Computed values

| Compound | Symmetry | Case | Functional | Calculated smallest direct gap [eV] | measured |
|---|---|---|---|---|---|
| Ba2 O6 Sn1 Zr1 | P4/mmm, No. 123 | - | HSE06@PBE | 3.878 | BaZr0.5Sn0.5O3 (alloy, Pm-3m): band gap = 4.2 eV (UV-vis diffuse reflectance at room temperature) |
| As1 In4 P3 | Cm, No. 8 | +1.5% equibiaxial strain in (001) | HSE06@PBE | 0.796 | - |
| Mo1 O6 W1 | P4cc, No. 103 | (001)-plane biaxial strain: -2.25%, cell clamped out of plane | r2SCAN | 1.313 | - |
| Cd1 Se1 | F-43m, No. 216 | lattice parameters set to CdS values | HSE06@PBE | 1.699 | unstrained Cd1 Se1 (sphalerite, F-43m): band gap = 1.7 eV (300 K, direct) |
| Cs3YI3Br3 | R3m | at 1 GPa | PBE | 3.712 | - |
| zinc-blende InP | F-43m, No. 216 | - | GW (G0W0 from PBE) | 1.029 | band gap = 1.34 eV (cubic, 293 K) |
| α-Ga₂O₃ | - | P = 1.5 GPa | PBEsol | 3.080 | Ga2O3 (α (corundum), R-3c) at ambient pressure: smallest direct gap = 5.3 eV |
| α-BaSnP₂O₈ | - | -1.5% strain applied along the [010] axis | HSE06 | 5.680 | unstrained BaSnP2O8 (C2/m): optical gap = 3.65 eV (UV absorption edge, UV-Vis absorption) |
| rutile GeO2 | P42/mnm | started as rutile | PBE+D3(BJ) | 1.309 | band gap = 4.68 eV (rutile) |
| O5 Ti1 W1 | Pmc2₁, No. 26 | - | r2SCAN | 2.701 | - |
| Hf1 Ni1 Si1 | F-43m, No. 216 | (001)-plane biaxial strain: -2.25%, cell clamped out of plane | HSE06 | 1.495 | - |
| Al3 La2 O9 Y1 | P4/mmm, No. 123 | - | LDA | 3.353 | - |